First-principles data

According to HSE, orthorhombic Cs<sub>2</sub>Pd<sub>3</sub>Se<sub>4</sub> (cesium palladium selenide) in Fmmm, #69 has a theoretical smallest valence-to-conduction band separation at the same k-point of 2.08 eV.
At the r²SCAN level, tetragonal Al<sub>17</sub>Mo<sub>4</sub>S<sub>32</sub> (aluminum molybdenum sulfide) in P-4m2, #115 shows a theoretical smallest valence-to-conduction band separation at the same k-point of 0.24 eV.
At the HSE level, monoclinic Ba<sub>2</sub>SiTe<sub>4</sub> in P2<sub>1</sub>/m, #11 shows a theoretical smallest valence-to-conduction band separation at the same k-point of 1.83 eV.
According to HSE, PdS2Cl6 in P-1 has a theoretical smallest valence-to-conduction band separation at the same k-point of 2.85 eV.
According to r2SCAN+D4, monoclinic SiH<sub>2</sub>F<sub>2</sub>·H<sub>2</sub>O in Cc, #9 has a theoretical smallest valence-to-conduction band separation at the same k-point of 7.35 eV.
According to r2SCAN+U+rVV10, orthorhombic Cs<sub>3</sub>Co<sub>2</sub>(ClO<sub>4</sub>)Cl<sub>6</sub> in Amm2, #38 has a theoretical smallest valence-to-conduction band separation at the same k-point of 3.33 eV.
At the HSE level, tetragonal CaBiO<sub>2</sub>Br in I4mm, #107 shows a theoretical smallest valence-to-conduction band separation at the same k-point of 3.48 eV.
At the HSEsol level, wurtzite BeSe shows a theoretical smallest valence-to-conduction band separation at the same k-point of 5.01 eV and a ρ of 4.36 g/cm³. In experiments on BeSe (sphalerite, F-43m), the density is 4.315 g/cm³. In experiments on BeSe (zincblende, F-43m), the smallest direct gap is 5.5 eV (direct gap at zone centre).
According to r2SCAN+rVV10, monoclinic CsNaLa<sub>2</sub>O<sub>4</sub> (cesium sodium lanthanum oxide) in P2<sub>1</sub>/m, #11 has a theoretical smallest valence-to-conduction band separation at the same k-point of 3.66 eV.
At the HSE level, monoclinic GeP in C2/m, #12 shows a theoretical smallest valence-to-conduction band separation at the same k-point of 1.34 eV. In the lab, it shows a band gap of 0.9 eV.
According to HSE, monoclinic SrCaSi<sub>2</sub>N<sub>4</sub> in C2, #5 has a theoretical smallest valence-to-conduction band separation at the same k-point of 5.14 eV.
According to HSE, tetragonal Cu<sub>2</sub>HgI<sub>4</sub> has a theoretical smallest valence-to-conduction band separation at the same k-point of 1.80 eV. Experiment gives Cu2HgI4 (I-42m) a band gap of 1.96 eV (film, optical measurement).